Calculated properties

With r2SCAN, we obtain for ZrTiSb2 in R-3m, No. 166 a theoretical VBM–CBM gap of 0.00 eV. Calculations on Ir2In3 in P-3m1, No. 164 with PET-OMat-S (machine-learned potential) (remark: without LO-TO splitting) yield a highest optical phonon frequency at Γ of 188 cm⁻¹. With r²SCAN+rVV10, we obtain for Al4S4TeSe in Cm, No. 8 (-4.5% biaxial strain in the (100) plane, other dimensions held) a theoretical smallest valence-to-conduction band gap at the same k-point of 1.294 eV. With optB86b-vdW, we obtain for FeIr2 in P-3m1, No. 164 a volume of 13.5 Å3/atom. With SOGGA, we obtain for Zr2Ni2Sn in Cmmm, No. 65 an enthalpy of formation of -0.62 eV per atom. With vdW-DF-cx, we obtain for W2Nb in Cmmm, No. 65 a density of states within about 0.2 eV of the Fermi energy of 0.447 states/eV per atom. Calculations on MoZr3Nb2N6 in P-6m2, No. 187 with r2SCAN yield an enthalpy of formation of -1.37 eV per atom. With r2SCAN, we obtain for SrMgCu2Ge2 in P-3m1 a ρph(300 K) in the ab plane of 16.73 μΩ cm, a phonon contribution to the c-axis resistivity at 300 K of 30.91 μΩ cm, a dimensionless electron–phonon coupling λel-ph of 0.385 and an electron MFP at 300 K of 8.308 nm. With PBEsol, we obtain for VS in Pnma (+0.5% biaxial strain in the (001) plane) a lattice constant a of 5.799 Å, a lattice parameter b of 3.166 Å, a c-axis lattice parameter of 5.691 Å, a mass density of 5.277 g/cm³, an average nearest-neighbor distance ⟨dNN⟩ of 2.306 Å and a shortest S–neighbor distance in the first coordination shell of 2.306 Å. Experimentally, VS (Pnma) has a = 5.854, b = 3.31, c = 5.825 Å (diffraction, on the paper's own axes). Experimentally, unstrained VS (hexagonal, P63/mmc) has a density of 4.89 g/cm³ (theoretical density). Calculations on Ta2MoIr in Fm-3m, No. 225 with WC yield a density of states within about 0.2 eV of the Fermi energy of 0.737 states/eV per atom and a mean Fermi velocity ⟨vF⟩ of 4.270 10⁵ m/s. Calculations on Co2Ni3Ag in P4/mmm (+1.5% biaxial strain in the (001) plane, other dimensions held) with EAM (force field) (remark: without LO-TO splitting) yield a highest optical phonon frequency at Γ of 282 cm⁻¹. Calculations on Pd4Se in P-421c, No. 114 (-3% biaxial strain in the (001) plane) with PET-OMat-S (machine-learned potential) yield an energy difference ΔE with respect to the unstrained lattice of 11.13 meV/atom and a mean in-plane stress (negative in compression) of -3.273 GPa.